{"compound": "NiSi", "system": "(010) film, about 10 Å thick, with Pd for the outermost Ni", "method": "GGA-PBEsol", "work function [eV]": 4.95}
{"compound": "tetragonal Cs4SnPb3I12", "space_group": "No. 87", "method": "GGA-PBE", "energy of mixing from CsSnI3 and CsPbI3 in the P4/mbm structure [meV/atom]": 0.519, "hole mass (harmonic mean over directions) [m_e]": 0.202}
{"compound": "Co3Ni3P4", "space_group": "Pmm2", "method": "DFT-LDA", "theoretical band gap [eV]": 0.00}
{"compound": "cubic double perovskite cesium silver indium bromide", "method": "HSE", "remark": "doubtful", "theoretical widest gap near the Fermi level [eV]": 1.171, "measured": "optical gap = 2.36 eV (powder, diffuse reflectance)"}
{"compound": "trigonal Sn3SSeTe", "space_group": "No. 156", "method": "MACE-MPA-0 (machine-learned potential)", "volume [Å³/atom]": 28.4}
{"compound": "sinoite (disilicon dinitride oxide)", "system": "(110) facet, d_slab = 18.8 Å", "method": "HSE06@PBE", "ionization energy [eV]": 7.71}
{"compound": "monoclinic Ge2Si3", "space_group": "No. 12", "system": "(001) facet, d_slab = 10.7 Å, hydrogen termination", "method": "r²SCAN", "distance between the film's outermost nuclei other than H [Å]": 10.28, "shortest distance between two atoms other than H [Å]": 2.346}
{"compound": "monoclinic ZrHfTi2O8", "space_group": "No. 3", "method": "GGA-PBE", "energy of formation [eV/atom]": -3.27}
{"compound": "rhombohedral CdSc2O4", "space_group": "No. 160", "system": "In-on-Cd substitution (In_Cd) (4-fold site), substituted fraction x = 1/4", "method": "PET-OMAD-S+D3(BJ) (machine-learned potential)", "substitution energy [eV]": 0.17}
{"compound": "rhombohedral Hf2ZrCN", "space_group": "No. 160", "system": "(11-20) facet, d_slab = 6.5 Å", "method": "SevenNet-0 (machine-learned potential)", "surface energy [J/m2]": 2.06}
{"compound": "orthorhombic GeAsSe", "space_group": "No. 52", "system": "atomically thin sheet, 3-layer stack", "method": "r2SCAN+D3(BJ)", "cleavage energy [J/m2]": 0.31}
{"compound": "trigonal Nb2S3Se", "space_group": "No. 156", "system": "Fe-on-Nb substitution (Fe_Nb) (next to 6 S), substituted fraction x = 1/8", "method": "GFN1-xTB (tight binding)", "remark": "doubtful: the cells may differ in a second way, such as a distortion that only some of them made, so their differences needn't come from the stated change", "density of states within about 0.4 eV of the Fermi level [states/eV per atom]": 0.819}
{"compound": "trigonal MgZnO2", "space_group": "No. 156", "system": "(11-20) facet, d_slab = 9.9 Å", "method": "PBE+U", "remark": "doubtful: it includes the strain energy of another functional's geometry", "surface energy [J/m2]": 1.12}
{"compound": "orthorhombic BaSr4O5", "space_group": "No. 71", "system": "neutral vacant O site (Va_O) (site 3 of 3), periodic cell with 30 atoms", "method": "DFT-LDA", "remark": "doubtful", "net spin moment of the cell [μB]": 0.180, "largest spin moment on one atom [μB]": 0.003}
{"compound": "HfZrTiN3", "space_group": "I4mm", "system": "O substituting for N (next to 4 Hf, 1 Ti and 1 Zr), 16.7% O", "method": "GGA-PBE", "density of states within about 0.4 eV of the Fermi level [states/eV per atom]": 0.377}
{"compound": "monoclinic HgZn3S4", "space_group": "No. 6", "system": "P-on-S substitution (P_S) (site 3 of 4), biaxial ε∥ = +2% in (010) ∥ {11-20}_hex of the parent lattice, 1 of every 16", "method": "GGA-PBEsol", "theoretical widest gap near the Fermi level [eV]": 0.938, "theoretical gap between filled and empty levels [eV]": 0.000}
{"compound": "GaAlNP", "space_group": "P3m1", "system": "neutral Ga-on-N antisite, 36-atom cell", "method": "GGA-PBEsol", "mean outward shift of the defect site's first shell of neighbours [Å]": 0.276, "largest shift of a host atom [Å]": 0.323}
{"compound": "WMoTe4", "system": "atomically thin sheet", "method": "r²SCAN", "work function [eV]": 4.58}
{"compound": "rhombohedral InGaAl2O6", "space_group": "No. 146", "system": "Zn-on-Al substitution (Zn_Al) (site 2 of 2), substituted fraction x = 1/8", "method": "MACE-MPA-0 (machine-learned potential)", "substitution energy [eV]": 4.73}
{"compound": "monoclinic Mg3ZnCd2Te6", "space_group": "No. 8", "method": "PET-OMat-S (machine-learned potential)", "shear modulus (Hill average) [GPa]": 13.37, "Young's modulus (Hill average) [GPa]": 35.57, "highest zone-centre vibration of the computed cell [cm⁻¹]": 245.9, "energy of mixing from MgCdTe2 and MgZnTe2 in the R3m structure [meV/atom]": -2.027, "Poisson's ratio (Hill average)": 0.330, "longitudinal speed of sound in a polycrystal [km/s]": 3.398}
{"compound": "hexagonal-diamond germanium", "space_group": "No. 194", "system": "(11-20) facet, d_slab = 12.0 Å, hydrogen termination", "method": "DFT-LDA", "electron affinity [eV]": 3.47}
{"compound": "orthorhombic TaWN2", "space_group": "No. 44", "system": "neutral vacant Ta site (Va_Ta), 32-atom supercell, elemental reference states", "method": "PET-MAD-S 1.6 (machine-learned potential)", "defect formation energy [eV]": -0.06}
{"compound": "trigonal BeZnO2", "space_group": "No. 156", "system": "(11-20) facet, d_slab = 4.5 Å", "method": "HSE06@PBE", "theoretical band gap [eV]": 4.36}
{"compound": "GaB3N3As", "space_group": "Cm", "system": "sheet, 1 layer", "method": "PBE+D3(BJ)", "remark": "doubtful", "ionization energy [eV]": 3.34}
{"compound": "hexagonal WSe2 (tungsten diselenide)", "space_group": "No. 194", "system": "neutral antisite Se on the W sublattice (Se_W), 24-atom simulation cell, -1.2% equibiaxial strain parallel to (0001)", "method": "PBE+D3(BJ)", "mean outward shift of the defect site's first shell of neighbours [Å]": 0.082, "largest shift of a host atom [Å]": 0.154}
{"compound": "rhombohedral Hf3Zr2N5", "space_group": "No. 166", "system": "neutral vacant Hf site (Va_Hf) (site 1 of 2), periodic cell with 30 atoms", "method": "r²SCAN", "density of states within about 0.4 eV of the Fermi level [states/eV per atom]": 0.244}
{"compound": "trigonal CdZn2SSe2", "space_group": "No. 156", "system": "(11-20) facet, d_slab = 10.1 Å", "method": "PBE+D3(BJ)", "electron affinity [eV]": 4.00}
{"compound": "W2SSe3", "space_group": "C2/m", "method": "HSE06@PBE", "theoretical band gap [eV]": 1.36}
{"compound": "orthorhombic HfSiTe4", "space_group": "No. 36", "system": "(110) facet, d_slab = 11.4 Å", "method": "HSE", "theoretical band gap [eV]": 0.92}
{"compound": "PbBrI", "space_group": "R3m", "method": "rev-vdW-DF2", "volume [Å³/atom]": 39.3}
{"compound": "BC8 silicon", "system": "(001) facet, d_slab = 6.7 Å, hydrogen termination", "method": "r²SCAN", "electron affinity [eV]": 3.50}
{"compound": "orthorhombic CuSn4", "space_group": "No. 68", "method": "GGA-PBE", "density of states within about 0.4 eV of the Fermi level [states/eV per atom]": 0.431}